DFT results

| Crystal | Space group | Case | Method | Remark | Result | experiment |
|---|---|---|---|---|---|---|
| Cd3Zn4O7 | Cm | - | DFT-HSE06 | - | calculated largest eigenvalue gap in the neighborhood of the Fermi level 1.608 eV; calculated gap between the highest occupied and lowest unoccupied levels 1.608 eV | - |
| ordered SnS₀.₅Te₀.₅ | Pmc2₁, No. 26 | point defect Se_Te, 1 in 8 | DFT-HSE06 | - | calculated largest eigenvalue gap in the neighborhood of the Fermi level 0.628 eV; calculated gap between the highest occupied and lowest unoccupied levels 0.628 eV | - |
| Zn₂ScSbO₆ | R3, No. 146 | - | DFT-HSE06 | - | calculated largest eigenvalue gap in the neighborhood of the Fermi level 4.519 eV; calculated gap between the highest occupied and lowest unoccupied levels 4.519 eV | - |
| cubic double perovskite TaAlSr₂O₆ | - | point defect As_Al, 1 in 4 | DFT-HSE06 | doubtful | calculated largest eigenvalue gap in the neighborhood of the Fermi level 2.757 eV | - |
| ZrS3 | P21/m | - | CAM-B3LYP | - | calculated largest eigenvalue gap in the neighborhood of the Fermi level 4.931 eV; calculated gap between the highest occupied and lowest unoccupied levels 4.931 eV | optical gap = 2.0 eV (rounded literature value) |
| ordered Mg₀.₅Cd₀.₅S₀.₅Te₀.₅ | Pmm2, No. 25 | neutral point defect V_Cd, 32-atom cell | DSH | - | calculated largest eigenvalue gap in the neighborhood of the Fermi level 2.123 eV; calculated gap between the highest occupied and lowest unoccupied levels 2.123 eV | - |
| MnCs₃O₃ | P1, No. 1 | - | DFT-HSE06 | - | calculated largest eigenvalue gap in the neighborhood of the Fermi level 3.006 eV; calculated gap between the highest occupied and lowest unoccupied levels 3.006 eV; max. atomic spin moment ms 3.294 μB | - |
| kesterite Cu2ZnSnSe4 | I-4 | Co substituting for Sn, 1 in 5 | B3LYP | - | calculated largest eigenvalue gap in the neighborhood of the Fermi level 0.396 eV; total magnetic moment per cell 1 μB; max. atomic spin moment ms 2.254 μB | undoped Cu2ZnSnSe4 (kesterite, I-4): band gap = 1.0 eV (approximate value) |
| HgCd₃Mg₂Te₆ | P-4m2, No. 115 | neutral point defect V_Te (site 2 of 3), 24-atom cell | DFT-PBEsol | - | calculated largest eigenvalue gap in the neighborhood of the Fermi level 0.869 eV; calculated gap between the highest occupied and lowest unoccupied levels 0.869 eV | - |
| SrO₂ | Cmcm, No. 63 | point defect Ba_Sr, 25% Ba | HISS | - | calculated largest eigenvalue gap in the neighborhood of the Fermi level 5.220 eV; calculated gap between the highest occupied and lowest unoccupied levels 5.220 eV | - |
| H₂MnSeO₅ | C2/c, No. 15 | - | DFT-PBEsol | not the ground state | calculated largest eigenvalue gap in the neighborhood of the Fermi level 0.680 eV; calculated gap between the highest occupied and lowest unoccupied levels 0.680 eV | - |
| Ti₃Pb₂SrO₉ | Pm, No. 6 | neutral point defect V_O (site 6 of 9), 30-atom cell | DFT-r2SCAN | - | calculated largest eigenvalue gap in the neighborhood of the Fermi level 1.724 eV; calculated gap between the highest occupied and lowest unoccupied levels 0.452 eV | - |
| herzenbergite (SnS) | - | - | evGW0@PBEsol | - | calculated largest eigenvalue gap in the neighborhood of the Fermi level 1.231 eV; calculated gap between the highest occupied and lowest unoccupied levels 1.231 eV | band gap = 1.09 eV (orthorhombic, 300 K, direct) |
| PbRb₄Br₆ | R-3c, No. 167 | point defect Se_Br, 8.33% Se | HSE12 | - | calculated largest eigenvalue gap in the neighborhood of the Fermi level 3.076 eV; calculated gap between the highest occupied and lowest unoccupied levels 1.555 eV; total magnetic moment per cell 1 μB; max. atomic spin moment ms 0.471 μB | - |
| InAgSe₂ | R-3m, No. 166 | substitutional vanadium impurity at the silver site, 1 in 7 | HISS | doubtful: the moment doesn't fit the electron count, so bands are partly filled on this k-mesh | calculated largest eigenvalue gap in the neighborhood of the Fermi level 0.479 eV; calculated gap between the highest occupied and lowest unoccupied levels 0.000 eV; total magnetic moment per cell 3 μB; max. atomic spin moment ms 2.792 μB | undoped InAgSe2 (I-42d): band gap = 1.18 eV |
| Ta₂Sr₃O₈ | R-3m, No. 166 | neutral point defect V_O (2-fold site), 52-atom cell | DFT-HSE06 | doubtful | calculated largest eigenvalue gap in the neighborhood of the Fermi level 2.963 eV | - |
| CdBa₂S₃ | Pnma, No. 62 | - | DFT-PBEsol | - | calculated largest eigenvalue gap in the neighborhood of the Fermi level 2.113 eV; calculated gap between the highest occupied and lowest unoccupied levels 2.113 eV | - |
| NaFeSe2O8 | C2/m | F substituting for O (site 3 of 3), 1 in 24 | DSH | doubtful | calculated largest eigenvalue gap in the neighborhood of the Fermi level 2.769 eV | - |
| Al₂InPAs₂ | P3m1, No. 156 | - | DFT-PBEsol | - | calculated largest eigenvalue gap in the neighborhood of the Fermi level 0.887 eV; calculated gap between the highest occupied and lowest unoccupied levels 0.887 eV | - |
| SnPt4S10 | P-1 | Fe substituting for Pt (site 2 of 2), 1 in 8 | r2SCAN+rVV10 | - | calculated largest eigenvalue gap in the neighborhood of the Fermi level 0.623 eV | - |
| rock-salt MgSe | Fm-3m | Ga substituting for Mg, 1 in 16 | DFT-HSE06 | - | calculated largest eigenvalue gap in the neighborhood of the Fermi level 0.786 eV; calculated gap between the highest occupied and lowest unoccupied levels 0.000 eV | undoped MgSe (zinc blende, F-43m): band gap = 4.05 eV (300 K) |
| MgZn7O8 | I-42m | - | DFT-HSE06 | - | calculated largest eigenvalue gap in the neighborhood of the Fermi level 2.698 eV; calculated gap between the highest occupied and lowest unoccupied levels 2.698 eV | - |
| 1T-HfSe2 | P-3m1 | Re substituting for Hf, 1 in 18 | GW (G0W0 from r2SCAN) | - | calculated largest eigenvalue gap in the neighborhood of the Fermi level 0.982 eV; calculated gap between the highest occupied and lowest unoccupied levels 0.982 eV | undoped HfSe2 (CdI2-type layered hexagonal, P-3m1): band gap = 1.22 eV (single crystal, 300 K, optical absorption) |
| ordered Cd₀.₅Zn₀.₅S₀.₅Se₀.₅ | Pm, No. 6 | neutral point defect V_Se (site 2 of 4), 32-atom cell | DD-RSH-CAM | - | calculated largest eigenvalue gap in the neighborhood of the Fermi level 2.502 eV; calculated gap between the highest occupied and lowest unoccupied levels 2.502 eV | Cd0.5Zn0.5S0.5Se0.5 (wurtzite, P63mc): band gap = 2.45 eV (film, 300 K, optical transmission) |
| Zr2TiGeO8 | I-4 | Al substituting for Ge, 1 in 4 | PBE0 | - | calculated largest eigenvalue gap in the neighborhood of the Fermi level 4.517 eV; calculated gap between the highest occupied and lowest unoccupied levels 0.000 eV; total magnetic moment per cell 1 μB; max. atomic spin moment ms 0.115 μB | - |
| Hf₃SiO₈ | P-43m, No. 215 | neutral point defect V_O (3-fold site), 48-atom cell | DFT-PBEsol | - | calculated largest eigenvalue gap in the neighborhood of the Fermi level 2.538 eV; calculated gap between the highest occupied and lowest unoccupied levels 1.580 eV | - |
| ordered Cd₀.₂₅Zn₀.₇₅O | Pmn2₁, No. 31 | point defect Mg_Cd, 1 in 4 | DFT-HSE06 | - | calculated largest eigenvalue gap in the neighborhood of the Fermi level 2.237 eV; calculated gap between the highest occupied and lowest unoccupied levels 2.237 eV | Cd0.25Zn0.75O (alloy, P63mc): band gap = 2.46 eV (film, near-band-edge luminescence) |
| LaYO3 | P-6m2 | Cl substituting for O, 1 in 18 | DFT-r2SCAN | - | calculated largest eigenvalue gap in the neighborhood of the Fermi level 2.298 eV; calculated gap between the highest occupied and lowest unoccupied levels 0.000 eV | - |
| CuCsS | Cmcm, No. 63 | - | TM | - | calculated largest eigenvalue gap in the neighborhood of the Fermi level 1.507 eV; calculated gap between the highest occupied and lowest unoccupied levels 1.507 eV | - |
| tetragonal scheelite VBiO₄ | - | point defect Ge_V, 1 in 4 | DFT-PBEsol | - | calculated largest eigenvalue gap in the neighborhood of the Fermi level 1.926 eV; calculated gap between the highest occupied and lowest unoccupied levels 0.000 eV | - |
| BeMgSi₂P₄ | I-4, No. 82 | point defect In_Si (site 1 of 2), 1 in 10 | DD-r2SCANH | doubtful: the cells may be in different spin or electronic states, so their differences needn't come from the stated change | calculated largest eigenvalue gap in the neighborhood of the Fermi level 1.766 eV | - |
| Li2MnF5 | C2/c | neutral F vacancy (next to 2 Li and 2 Mn), 32-atom cell | DFT-HSE06 | - | calculated largest eigenvalue gap in the neighborhood of the Fermi level 1.490 eV; calculated gap between the highest occupied and lowest unoccupied levels 0.128 eV; total magnetic moment per cell 1 μB; max. atomic spin moment ms 4.225 μB | - |